Calculated properties

We ran DFT (PBE) on SiO2 [#5] ((001) in-plane biaxial strain of +1.5%, no out-of-plane cell relaxation) (remark: doubtful) and found that its hole eff. mass (directional harmonic avg.) is 4.591 mₑ and its total energy per atom referenced to zero strain is 3.053 meV atom⁻¹.
When Ba2TiNbO6 [#123] is calculated with DFT (PBE) (remark: doubtful: it includes the strain energy of another functional's geometry), the E_form is -3.09 eV per atom.
When Sc2Ge2Te5 [#164] (uniaxial strain ∥ [11-20]: +2.4%, transverse dimensions constant) is calculated with rev-vdW-DF2, the ⟨dNN⟩ is 2.921 Å, the smallest first-neighbour distance of tellurium is 2.846 Å and the maximum first-shell bond length around tellurium is 3.097 Å.
We ran PET-OMat-S (machine-learned potential) on PtNiGeSi [Pm] (+3% biaxial strain in the (100) plane) and found that its total energy per atom referenced to zero strain is 11.84 meV atom⁻¹ and its direction-averaged in-plane stress σip (positive for tension) is 4.186 GPa.
When ordered Ta0.5Nb0.5B [#38] (uniaxial strain ∥ [100]: +3%, transverse dimensions constant) is calculated with r2SCAN+rVV10, the electronic DOS in a window of about ±0.2 eV centered on the Fermi energy is 0.205 states/eV per atom.
We ran PBE+D3(BJ) on Ba2AgSb [#225] (-1% isotropic strain within the (110) plane) (remark: without LO-TO splitting) and found that its highest Γ-point phonon frequency is 102 cm^-1.
When ScPb2TaO6 [#25] (+1% isotropic strain within the (001) plane) is calculated with DFT (PBEsol), the maximum first-shell bond length around scandium is 2.159 Å and the strain perpendicular to the (001) plane is -1.094 %.
When TaSi4C5 [Imm2] is calculated with DFT (PBEsol), the electronic DOS in a window of about ±0.2 eV centered on the Fermi energy is 0.189 states/eV per atom.
When LiNbO3-type MnTiO3 (at p = 2.5 GPa) is calculated with CHGNet 0.3.0 (machine-learned potential), the volume per atom is 10.8 Å³/atom. When MnTiO3 (R-3) at ambient pressure is measured, the volume is 10.89 Å³/atom (diffraction).
When CuSnO2 [#99] is calculated with LDA+U, the electronic DOS in a window of about ±0.2 eV centered on the Fermi energy is 0.432 states/eV per atom and the mean Fermi speed is 3.388 10⁵ m/s.
We ran GFN1-xTB (tight binding) on Nb2W2SSe7 [#156] and found that its electronic DOS in a window of about ±0.4 eV centered on the Fermi energy is 0.568 states/eV per atom.
When CdHgSSe [#156] is calculated with PET-OMAD-S (machine-learned potential), the wavenumber of the lowest-lying optical phonon at the Brillouin zone centre (negative if imaginary) is 26.44 cm^-1.
When Zr2InC MAX phase [P63/mmc] (+3% biaxial strain in the (0001) plane) is calculated with DFT (LDA), the volume per atom is 18.3 Å³/atom.
We ran PET-MAD-S 1.6 (machine-learned potential) on Sc5InN6 [P2/m] and found that its Hill shear modulus is 145.4 GPa, its isotropic Young's modulus in the Voigt–Reuss–Hill (VRH) scheme is 348.3 GPa, its VRH Poisson's ratio is 0.197, its aggregate compressional wave velocity VP is 8.701 km s⁻¹, its vt (polycrystal) is 5.343 km s⁻¹ and its ΘD (elastic) is 777.6 K.
When SnSiO4 [Cmmm] (-2% biaxial strain in the (001) plane) is calculated with PBEsol+D3(BJ), the conduction-band effective mass is 0.28 mₑ.
We ran HSE06@PBE on ZrGeSiS6 [#3] and found that its calculated energy band gap is 2.49 eV.
We ran DFT (PBEsol) on Ta2NbAl9 [#69] (under uniaxial strain of +0.8% in the [001] direction) and found that its volume per atom is 15.9 Å³/atom.
When ZrNiSi2 [Pmn21] is calculated with MACE-MPA-0 (machine-learned potential), the Hill shear modulus is 67.00 GPa and the isotropic Young's modulus in the Voigt–Reuss–Hill (VRH) scheme is 174.8 GPa.
When ZnZrH6 [R-3m] is calculated with DFT (PBE) (remark: doubtful), the electronic DOS in a window of about ±0.2 eV centered on the Fermi energy is 0.057 states/eV per atom.
When a two-dimensional structure of GeS (with the lattice vectors of GeSe) is calculated with HSE06@PBE, the CBM depth below vacuum is 3.33 eV.
We ran DFT (PBE) on AuBi3 [#225] and found that its E_form is 0.21 eV per atom.
We ran DFT (LDA) on Hf3ZrCN3 [#160] (under uniaxial strain of +0.5% in the [0001] direction) and found that its volume per atom is 11.6 Å³/atom.
We ran PET-OMAD-S (machine-learned potential) on TaWCN [Cm] and found that its volume per atom is 10.5 Å³/atom.
We ran PBE+D3(BJ) on TiPt3SSe7 [#156] ((11-20) in-plane biaxial strain of +2.4%, no out-of-plane cell relaxation) and found that its ⟨dNN⟩ is 2.520 Å, its smallest first-neighbour distance of titanium is 2.480 Å and its maximum first-shell bond length around titanium is 2.675 Å.
We ran DFT (PBE) on Ba2TiTaO6 [#123] and found that its volume per atom is 13.6 Å³/atom.
We ran DFT (PBEsol) on PbHf2SiO8 [#44] (with the lattice vectors of SnHf2SiO8) and found that its calculated energy band gap is 1.30 eV.
We ran PET-OMat-S (machine-learned potential) on hexagonal-diamond Ge [P63/mmc] (+2.4% uniaxial strain along [11-20], other dimensions held) and found that its total energy per atom referenced to zero strain is 4.400 meV atom⁻¹ and its uniaxial tensile stress (negative in compression) is 2.471 GPa.
When In2Al4PAs5 [#8] (with the lattice vectors of Ga2Al4PAs5) is calculated with DFT (PBEsol), the hole eff. mass (directional harmonic avg.) is 0.268 mₑ.
We ran PET-OMat-S (machine-learned potential) on CsPbBrCl2 [#123] and found that its E_form is -1.61 eV per atom.
When PbSbS2Br [#12] (under uniaxial strain of +2% in the [100] direction) is calculated with DFT (PBEsol), the volume per atom is 27.8 Å³/atom.
We ran DFT (LDA) on Pb2Sn2TeSSe2 [#123] (+1.5% isotropic strain within the (100) plane) and found that its total energy per atom referenced to zero strain is 3.929 meV atom⁻¹ and its direction-averaged in-plane stress σip (positive for tension) is 1.482 GPa.
We ran DFT (PBEsol) on Co2Pt2SiGe [#156] and found that its electronic DOS in a window of about ±0.2 eV centered on the Fermi energy is 0.677 states/eV per atom, its spin polarization P close to the Fermi level is -36.40 % and its maximum spin magnetic moment on a single atom is 0.764 μB.